Computed values

Mg4 O8 Si1 Sn1 in P3m1, #156; GW (G₀W₀@r2SCAN); theoretical widest gap in the density of states around E$_F$ 5.689 eV; theoretical energy gap between occupied and unoccupied states 5.689 eV
vacancy-ordered layered perovskite cesium bismuth bromide, Cl$_\text{Br}$ center (next to 1 Bi), 1 out of 18; vdW-DF (remark: doubtful: the cells may differ in a second way, such as a distortion that only some of them made, so their differences needn't come from the stated change); theoretical widest gap in the density of states around E$_F$ 2.666 eV; theoretical energy gap between occupied and unoccupied states 2.666 eV; vs measured: undoped Cs3Bi2Br9 (layered vacancy-ordered triple perovskite, P-3m1): optical gap 2.58 eV (powder, 300 K, diffuse reflectance)
Cd1 Mg3 O6 Zn2 in P$\bar{4}$m2, #115, Y$_\text{Mg}$ center (site 2 of 2), 1 out of 12; DFT-HSE06; theoretical widest gap in the density of states around E$_F$ 2.269 eV; theoretical energy gap between occupied and unoccupied states 0.000 eV
As1 Au1 H1 La1 in P3m1, #156, S$_\text{As}$ center, 1 out of 8; DFT-r2SCAN; theoretical widest gap in the density of states around E$_F$ 0.521 eV; theoretical energy gap between occupied and unoccupied states 0.000 eV